Calculated properties

Q: What does DFT (PBEsol) give for Fe1 Ir4 (C2/m)?
A: The magnetic moment per atom is 0.00 Bohr magnetons per atom.

Task: estimate the r2SCAN meta-GGA result for Hf2 Mg2 Nb1 (I4/mmm).
Answer: calculated E_gap 0.00 eV

Q: What does HSE06 hybrid DFT give for Pb2 S1 Te1 (Pmc21) (remark: doubtful: it relaxed to a cell whose proportions differ from the given one's by over 8%)?
A: The calculated E_gap is 1.65 eV.

Q: What does HSE06 hybrid DFT give for Ge2 Si1 Sn3 (P3m1) (biaxially strained by -1.5% in the (0001) plane)?
A: The calculated E_gap is 0.00 eV.

Q: What does r2SCAN meta-GGA give for FePdS2 (P-6m2) (-1% uniaxial strain along [0001]) (remark: doubtful)?
A: The M_orb for the most magnetic atomic species is 0.033 μB, the strain energy is 1.734 meV per atom and the longitudinal stress in uniaxial tension (+) or compression (−) is -3.744 GPa.

Q: What does rVV10 give for Ir1 Pt1 Si2 (Pmc21)?
A: The average volume per atom is 15.4 A^3/atom.

Task: estimate the r2SCAN meta-GGA result for Ti7Mo6 (R-3m).
Answer: average volume per atom 16.7 A^3/atom

Task: estimate the r2SCAN meta-GGA result for D1a TiCu4 (biaxially strained by +3% in the (001) plane).
Answer: strain along the (001) plane normal -4.818 %

In the lab, Cr2O3 (eskolaite, R-3c) shows a density of 5.21 g/cm³ (298 K).
Task: estimate the DFT (PBEsol) result for chromic oxide (Immm) (parallel spins).
Answer: cell parameter a 2.893 Å, b-axis length 3.872 Å, c-axis lattice parameter 9.073 Å, theoretical density 4.966 g/cm³ and mean NN distance 1.968 Å

Q: What does MACE-MPA-0 (machine-learned potential) give for La6 P1 Sb3 Se2 (C2/m)?
A: The isotropic shear modulus μ (Hill approximation) is 33.31 GPa, the polycrystalline Young's modulus (Hill) is 83.77 GPa, the Poisson's ratio from the Hill-averaged bulk and shear moduli is 0.257, the polycrystalline longitudinal sound velocity is 4.089 km s⁻¹, the transverse sound velocity vt of the polycrystalline aggregate is 2.338 km s⁻¹ and the elastic-constant Debye temperature TD is 244.9 K.

As measured, YTaO4 (P2/c) has an optical gap of 5.1 eV (at an unstated temperature, from absorption and luminescence, on a powder).
Task: estimate the sX-LDA result for M'-YTaO4 (P2/c).
Answer: calculated E_gap 5.36 eV

Task: estimate the r2SCAN+D3(BJ) result for Hf1 N4 V2 Zr1 (P3m1).
Answer: density of electronic states g(E) within roughly 0.2 eV on either side of the Fermi level 0.387 states/eV per atom, spin polarization near EF 9.74 % and max. atomic spin moment ms 1.504 μB

Task: estimate the DFT (PBEsol) result for As1 Ga1 In1 Sb1 (Pmm2).
Answer: ΔHf -0.14 eV per atom

Q: What does r2SCAN meta-GGA give for BaSrCo2Rh4In8 (P2/m)?
A: The average Co-site bond length (14 nearest neighbors) is 2.905 Å.

Task: estimate the SCAN0 result for thallium antimony ditelluride (R-3m).
Answer: calculated minimum direct band gap 0.930 eV

Task: estimate the PET-OMat-S (machine-learned potential) result for Bi1 Sc4 Se3 (Pmmm).
Answer: average volume per atom 22.4 A^3/atom

Task: estimate the SG4 result for Pb2Te2Se (Cmcm).
Answer: average volume per atom 30.5 A^3/atom

In the lab, O1 S2 Y2 (P21/c) shows a volume of 19.20 Å³/atom (293 K, diffraction).
Task: estimate the r2SCAN meta-GGA result for O1 S2 Y2 (P21/c).
Answer: average volume per atom 19.3 A^3/atom

Q: What does PBEsol+DMFT give for Co1 Mn2 Si1 (F-43m)?
A: The largest long-lived d-shell local moment in the paramagnetic state is 3.058 μB and the largest equal-time local magnetic moment of any d shell is 3.324 μB.

Q: What does DFT-LDA give for Ni2 Pd1 Pt2 Ru1 (P4/mmm) ((001) biaxial strain, ε∥ = +2%, ε⊥ = 0)?
A: The magnetic moment per atom is 0.21 Bohr magnetons per atom.

Q: What does DFT (PBEsol) give for Ba2LuBiO6 (Fm-3m)?
A: The relative total energy (R-3 phase taken as zero) is 6.73 meV per atom.

Task: estimate the r2SCAN+D3(BJ)-ATM result for caesium niobate (R3m).
Answer: ΔHf -2.59 eV per atom

Task: estimate the PBEsol+D3 result for NaSO4 (P-1) (remark: doubtful: it includes the strain energy of another functional's geometry).
Answer: ΔHf -1.52 eV per atom

Task: estimate the OFR2 result for Hf6Co4Cu5Au (Amm2) (at 12 GPa).
Answer: density of electronic states g(E) within roughly 0.4 eV on either side of the Fermi level 0.693 states/eV per atom

Task: estimate the LDA (VWN) result for lithium strontium hydride (Pm-3m) (with the lattice vectors of LiBaH3).
Answer: calculated E_gap 1.45 eV

In the lab, unstrained WC (P-6m2) shows a band gap of 0 eV (a metal, no gap).
Task: estimate the SOGGA result for α-tungsten monocarbide (uniaxial [11-20] strain of -1.5%).
Answer: calculated E_gap 0.00 eV

In experiments on unstrained MgTe (P63mc), the volume is 32.42 Å³/atom (diffraction).
Q: What does PET-OMat-S (machine-learned potential) give for magnesium telluride (P42/mnm) (uniaxial [100] strain of -1%)?
A: The average volume per atom is 36.0 A^3/atom.

Task: estimate the AK13 result for BaSrScNbO6 (R3).
Answer: mean electronic dielectric constant ε∞ 4.586, n_avg (long-wavelength limit, mean over directions) 2.142 and extraordinary minus ordinary refractive index -0.007

Q: What does r2SCAN+rVV10 give for Si1 Sn1 Te3 (P-31m) (biaxially strained by -0.75% in the (0001) plane)?
A: The average volume per atom is 31.4 A^3/atom.

Q: What does PET-OMAD-S (machine-learned potential) give for Ag2 Hg1 Se1 Si1 Te3 (P1)?
A: The ΔHf is -0.03 eV per atom.

Q: What does optB86b-vdW give for C1 Si2 Sn9 (P3m1) (uniaxial [1-100] strain of -2.4%, laterally clamped)?
A: The density of electronic states g(E) within roughly 0.4 eV on either side of the Fermi level is 0.224 states/eV per atom.

Task: estimate the DFT-LDA result for C7H8S (P21) (under 2 GPa pressure).
Answer: me* 1.37 m_0